Simulation summary

Ca2La2N3I in R-3m, no spin by hybrid DFT (HSE06) => atomic volume 21 A^3/atom
NaMgSb in No. 129 by HSEsol => atomic volume 27 A^3/atom; vs experiment: volume 27.57 Å³/atom (diffraction)
Cd3FeO5 in No. 1 by r²SCAN+U => atomic volume 14 A^3/atom
KMnP in No. 129 by r²SCAN+rVV10 => atomic volume 22 A^3/atom; vs experiment: volume 22.77 Å³/atom (diffraction)
chromium diantimonide in No. 58 by r²SCAN+rVV10 => atomic volume 23 A^3/atom; vs experiment: volume 22.59 Å³/atom (diffraction)
GdPd5PtBi in No. 123 by DFT (r2SCAN) => atomic volume 17 A^3/atom
yttrium nickel borocarbide in No. 139 by DFT (r2SCAN) => atomic volume 11 A^3/atom
Mg4Mn2As2Te3 in No. 119 by DFT (r2SCAN) => atomic volume 28 A^3/atom